DFT results

magnesium monoxide, at 3 GPa | DFT-PBE | calculated band gap: 4.7 eV [experimental value: MgO (Fm-3m) at ambient pressure: band gap = 7.67 eV (ground-state structure, not zinc-blende; at Γ)]
CdV2O6 (Fm-3m), at 15 GPa | DFT-PBE | mean atomic volume: 11 A^3/atom [experimental value: CdV2O6 (C2/m) at ambient pressure: volume = 12.01 Å³/atom (diffraction)]
MoNi2 (I4/mmm) | DFT-PBE | ρ: 9.468 g/cm3 | mean nearest-neighbour distance: 2.526 Å | unit-cell parameter a: 3.092 Å | lattice constant c: 7.829 Å | average Mo-site bond length (10 nearest neighbors): 2.567 Å
AgIn (C2/m) | DFT-PBEsol | mean atomic volume: 20 A^3/atom
WMoSe4 (P-3m1), -1.5% uniaxial strain along [11-20], other dimensions held | DFT (LDA) | calculated min. direct gap: 1.409 eV [experimental value: unstrained WMoSe4 (alloy, P63/mmc): smallest direct gap = 1.6 eV (80 K, reflectance)]
germanium(II) iodide, freestanding sheet | DFT-PBE | electron affinity χ: 3.9 eV
ordered In0.75Ga0.125Al0.125P (Pm) | PET-OMAD-S (machine-learned potential) | E_f: -0.2 eV per atom
Cu6O7V2 (P21/c) | PBE+U | magnetization M: 0.1 μB per atom
Cd6SeSTe4 (C222) | PBE+D3(BJ) | electron effective mass: 0.07 m_e
ordered GaAs0.25P0.75 (P-43m) | HSE06@PBE | calculated min. direct gap: 1.903 eV
1T-titanium disulphide, +1% biaxial strain in the (0001) plane | r²SCAN+rVV10 | unit-cell parameter a: 3.446 Å | lattice constant c: 5.698 Å | ρ: 3.173 g/cm3 | mean nearest-neighbour distance: 2.428 Å | minimum distance from S to its nearest neighbors: 2.428 Å | maximum distance from S to its first-shell neighbors: 2.428 Å [experimental value: unstrained TiS2 (P-3m1): a = 3.412, c = 5.695 Å; unstrained TiS2 (hexagonal, P-3m1): density = 3.22 g/cm³]
titanium(IV) oxide-II, +1.5% biaxial strain in the (100) plane, other dimensions held | MACE-MPA-0 (machine-learned potential) | elastic strain energy: 5.940 meV per atom | mean in-plane stress σ_∥ (positive = tensile): 5.803 GPa
ordered Hf0.5Zr0.5S2 (C2/m), -1% biaxial strain in the (100) plane | PBE+D3(BJ) (remark: doubtful) | electron effective mass: 0.51 m_e
F2IK (R-3m) | DFT-PBEsol | mean atomic volume: 23 A^3/atom
palladium monosilicide (P63/mmc) | DFT-r2SCAN | bulk modulus B: 160 GPa
CdSc2S4 (Aem2) | DFT (LDA) | relative energy E_rel (reference: I-4 ordering): 11.25 meV per atom
ordered PbS0.5Se0.5, freestanding sheet | PBE0@PBE (remark: doubtful) | electron affinity χ: 2.5 eV
InNa3O2 (Pmmm) | DFT (LDA) | mean atomic volume: 16 A^3/atom
Cr2Hf (Fd-3m) | DFT-r2SCAN | calculated band gap: 0.0 eV
MgBi2TiS6 (R3) | DFT-PBEsol | hole conductivity effective mass (directional harmonic mean): 0.658 m_e
AsBa2O6Ta (P4/mmm), on the lattice of Ba2SbTaO6 | DFT-PBEsol | mean density of states in a window of roughly ±0.2 eV centred on E_F: 0.048 states/eV per atom
B2InS6Sc (R-3) | DFT-r2SCAN | electron effective mass: 0.80 m_e
B1 tantalum(IV) carbide, -1.6% biaxial strain in the (001) plane | PET-OMAD-S (machine-learned potential) (remark: without LO-TO splitting) | ω_max(Γ): 619 cm⁻¹
BrIn4SSe2 (Cm) | DFT-PBE | mean density of states in a window of roughly ±0.2 eV centred on E_F: 0.503 states/eV per atom
ordered Cd0.5Zn0.5MnTe2 (Cm) | DFT-PBE (remark: doubtful) | electron effective mass: 0.71 m_e
GaIn2P3 (Cm), -1.5% biaxial strain in the (001) plane, other dimensions held | DFT (LDA) | mean nearest-neighbour distance: 2.390 Å | minimum distance from Ga to its nearest neighbors: 2.330 Å | maximum distance from Ga to its first-shell neighbors: 2.357 Å
GeSiTaTi (Pmmm) | DFT-r2SCAN | maximum distance from Ta to its first-shell neighbors: 2.966 Å
ordered Ta0.5Nb0.5W (C2/m), C2/m order with 67% unlike pairs | optB88-vdW | E_f: -0.1 eV per atom
O6Si2Sn (C2), +3% uniaxial strain along [100], other dimensions held | DFT-HSE06 | calculated band gap: 5.2 eV
tetragonal barium metatitanate, -1% biaxial strain in the (001) plane | rigid-ion Morse (force field) (remark: doubtful) | elastic strain energy: 1.741 meV per atom | mean in-plane stress σ_∥ (positive = tensile): -2.186 GPa
zinc-blende BeSe (F-43m), +1% uniaxial strain along [110] | DFT-PBEsol | ρ: 4.293 g/cm3 | mean nearest-neighbour distance: 2.224 Å | minimum distance from Be to its nearest neighbors: 2.224 Å | maximum distance from Be to its first-shell neighbors: 2.232 Å | mean transverse strain ε_trans: -0.213 % [experimental value: unstrained BeSe (sphalerite, F-43m): density = 4.315 g/cm³]
zirconium chloronitride, freestanding sheet, +1.5% uniaxial strain in its plane, at right angles to a shortest lattice vector | DFT-r2SCAN (remark: without LO-TO splitting) | ω_max(Γ): 671 cm⁻¹